Simulation summary

Within rVV10, Lu2PbI2 (R-3m) is found to have an E_form of -1.05 eV atom⁻¹.
Within rigid-ion Morse (force field), zinc aluminate spinel (Fd-3m, no. 227) (-1% (110) biaxial strain) is found to have a V/N of 9.2 Å3/atom. Experimentally, unstrained ZnAl2O4 (Fd-3m) has a volume of 9.46 Å³/atom (diffraction).
Within MACE-MPA-0 (machine-learned potential), AlLa2 (P4/mmm) is found to have an E_form of -0.23 eV atom⁻¹.
Within HSE06, tetragonal intermetallic PdNiIn (P4/nmm, no. 129) (at the lattice parameters of PdNiGe) is found to have a calculated energy gap of 0.00 eV.
tetragonal BaO2 (I4/mmm) was studied in revPBE0, where its calculated min. direct gap equals 4.674 eV.
TiRh2 (P63/mmc) was studied in N12, where its calculated energy gap equals 0.00 eV.
hexagonal intermetallic PdIn (P6_3/mmc, no. 194) was studied in LDA, where its density of states N(E) averaged over approximately EF ± 0.2 eV equals 0.355 states/eV per atom.
Within r2SCAN+rVV10, monoclinic MgPb2I6 (magnesium lead iodide) (C2/m, no. 12) is found to have a lowest zone-center optical phonon frequency (negative if imaginary) of 15.14 1/cm.
stannite-type SnHgCu2Se4 (uniaxial [110] strain of +0.5%) was studied in r²SCAN, where its mean strain normal to the load axis equals -0.163 %.
Within PET-OMat-S (machine-learned potential), tetragonal intermetallic Au2CuIn (I4/mmm, no. 139) is found to have a bulk modulus B0 of 105 GPa.
Within r²SCAN, KGaSe2 (C2/c) is found to have a total (electronic + ionic) dielectric constant of 7.8.
Mg3ZnGe2O8 (P-3m1) was studied in r²SCAN, where its effective mass of electrons equals 0.35 m_0.
Within HSE06, cubic intermetallic V6IrGa (Pm-3, no. 200) is found to have a νH of 0.319, a longitudinal acoustic velocity (polycrystalline average) of 6.349 km s⁻¹, an isotropic aggregate VS of 3.277 km s⁻¹ and a θD from the mean sound velocity of 461.9 K.
orthorhombic columbium (Fddd, no. 70) was studied in TPSS, where its calculated energy gap equals 0.00 eV. As measured, Nb (Im-3m) has a band gap of 0 eV (a metal, no gap).
NbPd4 (I4/m) was studied in r2SCAN-L, where its calculated energy gap equals 0.00 eV.
Within r²SCAN, tetragonal ordered GaP0.6As0.4 (I-4m2, no. 119) is found to have a calculated min. direct gap of 1.641 eV. As measured, GaP0.6As0.4 (alloy, F-43m) has a smallest direct gap of 2.16 eV (polycrystal, 1e+17 carriers per cm³, 300 K, electroreflectance).
Within HISS, Ti4SiCN2 (Pmm2) is found to have a calculated energy gap of 0.00 eV.
Within LDA, triclinic ZnMg5S2Se2Te2 (P1, no. 1) (remark: doubtful: it includes the strain energy of another functional's geometry) is found to have an excess enthalpy over a mechanical mixture of Cm Zn3SSeTe and Cm Mg3SSeTe of 16.09 meV/atom.
hexagonal intermetallic MnAu5 (P-62m, no. 189) (at 3 gigapascals) was studied in LDA, where its density of states N(E) averaged over approximately EF ± 0.2 eV equals 0.452 states/eV per atom, its spin polarization near the Fermi level equals -31.77 % and its largest on-site spin moment equals 3.802 μB.
Within PBEsol, Cs3RbTe2 (P-4m2) is found to have a θD from the mean sound velocity of 96.34 K.
Within PBEsol, orthorhombic K2Na2TiTe4 (potassium sodium titanium telluride) (C222, no. 21) (+1% (100) biaxial strain) is found to have a V/N of 39.7 Å3/atom.
hexagonal FeGa2Si (iron gallium silicide) (P6_3/mmc, no. 194) (at the lattice parameters of FeAl2Si) was studied in PBEsol, where its lowest zone-center optical phonon frequency (negative if imaginary) equals 93.48 1/cm.
Within LDA, cubic intermetallic HfIrSn (F-43m, no. 216) is found to have a density of states N(E) averaged over approximately EF ± 0.2 eV of 1.350 states/eV per atom, a mean carrier speed at the Fermi energy of 2.559 10⁵ m/s, a GH of 48.96 GPa, a VRH-averaged elastic modulus E of 134.6 GPa, a second-order elastic constant C11 of 253.5 GPa and a second-order elastic constant C12 of 142.5 GPa.
Within PET-OMAD-S (machine-learned potential), tetragonal K2MgZnAs2 (potassium magnesium zinc arsenide) (P-4m2, no. 115) is found to have a second-order elastic constant C44 of 14.52 GPa, a νH of 0.232, a longitudinal acoustic velocity (polycrystalline average) of 3.899 km s⁻¹, an isotropic aggregate VS of 2.303 km s⁻¹ and a θD from the mean sound velocity of 260.4 K.